Calculated properties

Compound; Symmetry; Case; Theory; Remark; Result; experiment
Ag1 Ga1 Ti1; P4/nmm; -; GGA-PBEsol; -; "in-plane ρλ product 11.33 10⁻¹⁶ Ω m²; ρλ product along [001] 21.57 10⁻¹⁶ Ω m²; Voigt-Reuss-Hill Poisson ratio ν_VRH 0.352; longitudinal wave velocity of the polycrystalline aggregate 4.714 km/s; speed of sound (shear waves, polycrystal) 2.255 km/s; ΘD (elastic) 299.8 K"; -
SrI2 (strontium diiodide); P-62m; at the lattice parameters of BaI2; HSE; -; computed Eg (direct) 3.944 eV; -
Mo3 Rh1; Pm-3n; -; SevenNet-0 (machine-learned potential); -; "longitudinal wave velocity of the polycrystalline aggregate 5.992 km/s; speed of sound (shear waves, polycrystal) 2.615 km/s; ΘD (elastic) 352.5 K"; -
Cd3 Mg2 Se5; R-3m; +1.8% [1-100]/[11-20] shear strain; GGA-PBEsol; -; lowest zone-centre optic mode frequency (negative when imaginary) 32.87 cm-1; -
HfO2 (hafnium(IV) oxide); Pca2_1; -; r²SCAN; -; "average ε∞ 4.700; long-wavelength refractive index n∞ averaged over polarisation directions 2.168"; HfO2 (phase not stated): electronic permittivity 4 (refractive index squared), refractive index 2.08 (at 480 nm)
C3 Ca2; Pnnm; -; GGA-PBEsol; without LO-TO splitting; highest phonon wavenumber at q = 0 (without LO–TO splitting) 1681 cm-1; -
InAl6Sb3As4; C2/m; at 4 GPa; r²SCAN; -; electronic density of states near the Fermi level (within about 0.4 eV) 0.315 states/eV per atom; -
Se1 Te1 Ti1; P-3m1; -; rVV10; -; electronic density of states near the Fermi level (within about 0.2 eV) 0.502 states/eV per atom; -
Mg2 Pt1 Sn1; P6_3/mmc; -; HSE; -; lowest zone-centre optic mode frequency (negative when imaginary) 55.51 cm-1; -
Al1 Cs2 F6 Na1; Fm-3m; -; B3LYP; -; average volume per atom 16.7 Å^3/atom; Al1 Cs2 F6 Na1 (R-3m): volume 16.42 Å³/atom (diffraction)
Ag1 Pt2 Zn1; P4/mmm; at a pressure of 6 GPa; r²SCAN; -; electronic density of states near the Fermi level (within about 0.2 eV) 0.295 states/eV per atom; -
K1 Li1 S1; P4/nmm; -; PBE0@PBE; -; computed Eg (direct) 5.017 eV; -
Al1 Nb1 Ru2; Fm-3m; -0.8% [001] uniaxial strain; r²SCAN; -; average volume per atom 14.5 Å^3/atom; unstrained Al1 Nb1 Ru2 (Fm-3m): volume 14.43 Å³/atom (diffraction)
Ca1 Rh2; Fd-3m; -; LDA; -; electronic density of states near the Fermi level (within about 0.2 eV) 1.070 states/eV per atom; -
NiRe2O8; P-3m1; -; r2SCAN+rVV10+SOC; -; computed bandgap energy 2.77 eV; -
Ni1 Pt1 V6; Pm-3; -; PET-OMat-S (machine-learned potential); -; average volume per atom 13.4 Å^3/atom; -
Pb1 S2 Zn1; Pmn2_1; -; GGA-PBEsol; -; "lowest zone-centre optic mode frequency (negative when imaginary) 30.76 cm-1; average ε∞ 8.018; long-wavelength refractive index n∞ averaged over polarisation directions 2.832"; -
Br3 Cl1 Cs1 Cu2 Tl1; P1; biaxially strained by +1.2% in the (001) plane; PET-MAD-S 1.6+D3(BJ) (machine-learned potential); -; average volume per atom 32.6 Å^3/atom; -
MoN (molybdenum mononitride); P6_3/mmc; biaxially strained by -1.2% in the (10-10) plane; PET-OMAD-S (machine-learned potential); -; average volume per atom 9.7 Å^3/atom; unstrained MoN (P63mc): volume 10.01 Å³/atom (diffraction)
Cd2 Pb2 Se5 Zn1; R3m; -; PET-MAD-S 1.6 (machine-learned potential); -; average volume per atom 31.0 Å^3/atom; -
Al1 As1 Ga3 Sb3; Pmm2; -; rSCAN; doubtful: it includes the strain energy of another functional's geometry; E_form -0.31 eV per atom; -
LiInS2; R3m; -; GGA-PBEsol; doubtful; c-axis lattice thermal conductivity at room temperature 3.975 W/(m K); LiInS2 (Pna21): thermal conductivity 7.6 W/(m K) (along c, 300 K)
Ge1 Na2 Se1 Te1; P2_1/m; -; SCAN+rVV10; doubtful: it includes the strain energy of another functional's geometry; E_form -0.73 eV per atom; -
CaLa2TiO6; R3; on the lattice of CaLa2HfO6; GGA-PBEsol; -; computed bandgap energy 3.50 eV; -
Sc2AsTe; P63/mmc; -; PET-OMat-S (machine-learned potential); -; average volume per atom 23.0 Å^3/atom; -
Al3 Cu2 Ir2 Pt1; Cmm2; -; vdW-DF3-opt2; -; electronic density of states near the Fermi level (within about 0.2 eV) 0.351 states/eV per atom; -
Al3 In1 Ru2; P4/mmm; -; GGA-PBEsol; -; bulk elastic modulus 104 GPa; -
NbSe2 (niobium(IV) selenide); C2/m; -; PBEsol+DMFT; -; computed bandgap energy 0.00 eV; NbSe2 (2H, P63/mmc): band gap 0 eV (a metal, no gap)
P1 Rh1 Ru1; F-43m; -; GGA-PBEsol; without LO-TO splitting; highest phonon wavenumber at q = 0 (without LO–TO splitting) 352 cm-1; -
Au1 Lu1 O1 Se1; Cmme; -; GGA-PBEsol; -; computed bandgap energy 0.30 eV; -
C1 Ge1 Pb8; R3m; -; HSE; -; electronic density of states near the Fermi level (within about 0.2 eV) 0.273 states/eV per atom; -
Cr1 Mo1 V10; C2/m; -; GGA-PBEsol; doubtful: it relaxed to a cell whose proportions differ from the given one's by over 8%; average volume per atom 13.0 Å^3/atom; -